{"formula": "rocksalt rubidium fluoride", "case": "biaxially strained by -3% in the (110) plane", "xc": "DFT (PBE)", "remark": "without LO-TO splitting", "highest-frequency Γ mode without LO–TO splitting [1/cm]": 171, "measured": "unstrained RbF (Fm-3m): highest zone-centre phonon = 156 cm⁻¹ (far-infrared reflection)"}
{"formula": "KLaV2O6", "sg": "P4/mmm", "xc": "DFT (PBE)", "volume per atom [Å3/atom]": 11.6}
{"formula": "tetragonal Zr₄CP₄", "sg": "I4/mmm", "case": "biaxially strained by -0.75% in the (001) plane", "xc": "SevenNet-0 (machine-learned potential)", "volume per atom [Å3/atom]": 24.6}
{"formula": "In5Al2N7", "sg": "C2", "case": "+1.6% biaxial strain in the (001) plane, other dimensions held", "xc": "DFT (PBEsol)", "CBM effective mass [m_e]": 0.06}
{"formula": "rhombohedral VSe₂ (vanadium(IV) selenide)", "sg": "R3̄m", "case": "in the TaSe₂ lattice", "xc": "PBE+D3(BJ)", "average vF [10⁵ m/s]": 2.479, "largest on-site spin moment [Bohr magnetons]": 0.917, "ħω_p (directional average) [eV]": 2.301, "ωp (basal plane) [eV]": 2.778, "bulk resistivity × MFP, directional mean [10⁻¹⁶ Ω m²]": 31.96, "resistivity–mean free path product in the basal plane [10⁻¹⁶ Ω m²]": 22.02}
{"formula": "rhombohedral Zr₂Ti₃N₅", "sg": "R3̄m", "case": "biaxially strained by -1% in the (0001) plane", "xc": "DFT (PBE)", "strain perpendicular to the (0001) plane [%]": 0.810}
{"formula": "rhombohedral Cu₂SeP", "sg": "R3̄m", "xc": "MACE-MPA-0 (machine-learned potential)", "C44 [GPa]": 24.08, "Poisson's ratio (Voigt–Reuss–Hill average)": 0.413, "longitudinal wave velocity of the polycrystalline aggregate [km/s]": 4.231, "transverse elastic wave velocity in the polycrystal [km/s]": 1.632, "Debye temperature from elastic wave velocities [K]": 219.3}
{"formula": "orthorhombic BaMgB₈", "sg": "Pmn2₁", "xc": "PBE+D3", "remark": "doubtful", "density of states within about 0.4 eV of the Fermi energy [states/eV per atom]": 0.052}
{"formula": "hexagonal NiSe (nickel monoselenide)", "sg": "P6₃/mmc", "case": "in the NiS lattice", "xc": "DFT (PBEsol)", "theoretical band gap [eV]": 0.00}
{"formula": "orthorhombic TaNbP₂", "sg": "Imm2", "xc": "PET-OMat-S (machine-learned potential)", "remark": "without LO-TO splitting", "highest-frequency Γ mode without LO–TO splitting [1/cm]": 382}
{"formula": "monoclinic Ag₂PNS₄", "sg": "Cm", "case": "biaxially strained by +0.8% in the (001) plane", "xc": "PBE+D3(BJ)", "maximum distance from N to its first-shell neighbors [Å]": 1.644, "strain perpendicular to the (001) plane [%]": -0.986}
{"formula": "rhombohedral GeSi₄C₅", "sg": "R3m", "xc": "DFT (PBE)", "theoretical band gap [eV]": 1.74}
{"formula": "monoclinic MgGeO₃ (magnesium metagermanate)", "sg": "C2/m", "case": "-0.75% [100] uniaxial strain", "xc": "DFT (PBE)", "lattice constant a [Å]": 12.78, "cell parameter along the b axis [Å]": 3.072, "c [Å]": 5.854, "ρ [g/cm3]": 4.277, "mean distance to the closest neighbouring atom [Å]": 1.821, "minimum first-shell distance around Ge [Å]": 1.732, "measured": "unstrained MgGeO3 (ilmenite, R-3): density = 4.97 g/cm³"}
{"formula": "wurtzite InN", "sg": "P63mc", "xc": "DFT (PBE)", "volume per atom [Å3/atom]": 16.1, "measured": "volume = 15.39 Å³/atom (diffraction)"}
{"formula": "orthorhombic NbPF", "sg": "Cmmm", "case": "-2.4% [010] uniaxial strain", "xc": "PET-MAD-S 1.6 (machine-learned potential)", "strain energy [meV/atom]": 8.782, "axial stress under uniaxial loading (tensile positive) [GPa]": -7.184}
{"formula": "L12 Pd₃Fe", "xc": "DFT (PBEsol)", "volume per atom [Å3/atom]": 14.0}
{"formula": "trigonal HgAs₂O₆", "sg": "P3̄1m", "xc": "vdW-DF", "theoretical minimum vertical band gap [eV]": 0.757}
{"formula": "orthorhombic Ga₂AlAs₃", "sg": "Imm2", "case": "-0.8% [010] uniaxial strain", "xc": "DFT (PBE)", "maximum distance from Ga to its first-shell neighbors [Å]": 2.490, "average strain perpendicular to the loading direction [%]": 0.181}
{"formula": "cubic K₁₀EuSn₁₂", "sg": "I4̄3m", "xc": "PBE+U", "lattice constant a [Å]": 12.19}
{"formula": "monoclinic Bi₃Se₄Br", "sg": "C2/m", "case": "+1.6% [010] uniaxial strain", "xc": "DFT (PBEsol)", "lattice constant a [Å]": 20.30, "cell parameter along the b axis [Å]": 4.122, "c [Å]": 11.93, "ρ [g/cm3]": 7.523, "mean distance to the closest neighbouring atom [Å]": 2.812, "minimum first-shell distance around Se [Å]": 2.721}
{"formula": "BiNbSe₄", "case": "atomically thin sheet, uniaxial strain of -0.75% in the sheet plane, transverse to the shortest primitive vector", "xc": "DFT (PBEsol)", "electron work function [eV]": 5.53}
{"formula": "tetragonal ZnBi₂TiO₆", "sg": "P4/mmm", "xc": "DFT (PBE)", "volume per atom [Å3/atom]": 12.4}
{"formula": "hexagonal Pr₂Co₁₂P₇", "sg": "P6̄", "xc": "DFT (PBE)", "lattice constant a [Å]": 9.099, "c [Å]": 3.638}
{"formula": "trigonal Ge₂BiAsTe₅", "sg": "P3m1", "xc": "rev-vdW-DF2", "ΔHf [eV atom⁻¹]": -0.10}
{"formula": "rhombohedral GaBP₂", "sg": "R3m", "case": "biaxially strained by -1.5% in the (0001) plane", "xc": "r2SCAN meta-GGA", "lattice constant a [Å]": 3.475, "c [Å]": 17.70, "ρ [g/cm3]": 3.836, "mean distance to the closest neighbouring atom [Å]": 2.064, "minimum first-shell distance around Ga [Å]": 2.236, "maximum distance from Ga to its first-shell neighbors [Å]": 2.334}
{"formula": "cubic AlN (aluminium nitride)", "sg": "Fm3̄m", "case": "biaxially strained by -4.5% in the (110) plane", "xc": "CHGNet 0.3.0 (machine-learned potential)", "strain energy [meV/atom]": 62.28, "average in-plane stress (tensile positive) [GPa]": -29.00}
{"formula": "monoclinic Ga₃PAsSb", "sg": "Cm", "xc": "PBE+D4", "theoretical band gap [eV]": 0.32}
{"formula": "ZrSi2-type hafnium disilicide", "xc": "r2SCAN meta-GGA", "volume per atom [Å3/atom]": 16.2, "measured": "volume = 16.23 Å³/atom (diffraction)"}
{"formula": "monoclinic ScAu₂FeO₄", "sg": "C2/m", "xc": "r2SCAN meta-GGA", "minimum first-shell distance around Fe [Å]": 2.060, "maximum distance from Fe to its first-shell neighbors [Å]": 2.062}
{"formula": "tetragonal RuCo₂PdSi₈", "sg": "P4/mmm", "case": "pressure: 4 GPa", "xc": "vdW-DF", "density of states within about 0.4 eV of the Fermi energy [states/eV per atom]": 0.321}
{"formula": "tetragonal InSnTe₂", "sg": "P4/mmm", "case": "biaxially strained by +1% in the (001) plane", "xc": "r2SCAN meta-GGA", "lattice constant a [Å]": 4.510, "c [Å]": 6.261, "ρ [g/cm3]": 6.372, "mean distance to the closest neighbouring atom [Å]": 3.131, "minimum first-shell distance around Te [Å]": 3.131, "maximum distance from Te to its first-shell neighbors [Å]": 3.189}
{"formula": "VTaCSi", "sg": "R3m", "xc": "MACE-MPA-0 (machine-learned potential)", "Voigt–Reuss–Hill shear modulus [GPa]": 47.12, "VRH-averaged elastic modulus E [GPa]": 129.8, "C11 [GPa]": 275.9, "C12 [GPa]": 123.7, "C13 [GPa]": 135.0, "C33 [GPa]": 246.1}